Computed values

Task: estimate the PBE result for tetragonal MgO (P4₂/mnm).
Answer: volume 12.8 A^3/atom
In experiments on MgO (Fm-3m), the volume is 9.35 Å³/atom (300 K, diffraction).

Q: What does PET-OMat-S (machine-learned potential) give for orthorhombic Nb₈C₅N (Cmmm) (-0.5% biaxial strain in the (010) plane)?
A: The volume is 12.6 A^3/atom.

Task: estimate the MACE-MPA-0 (machine-learned potential) result for rhombohedral PbBi₂SnO₆ (R32).
Answer: volume 17.5 A^3/atom

Task: estimate the PBE+D3(BJ) result for trigonal ordered NbS₀.₅SeTe₀.₅ (P3m1) (+1% biaxial strain in the (0001) plane).
Answer: volume 21.9 A^3/atom

Q: What does PBEsol give for tetragonal ordered SrHf₀.₅Ti₀.₅O₃ (I4/m) (-3% biaxial strain in the (001) plane)?
A: The volume is 12.1 A^3/atom.

Task: estimate the PBEsol result for trigonal Pd₄Au₃Ag₂Sn₃ (P3̄m1).
Answer: volume 17.1 A^3/atom

Task: estimate the PET-MAD-S 1.6 (machine-learned potential) result for AgInCl2 (R-3m).
Answer: volume 26.0 A^3/atom

Task: estimate the PET-OMAD-S (machine-learned potential) result for BaCaHf2O6 (P4/mmm) (at 6 GPa).
Answer: volume 13.4 A^3/atom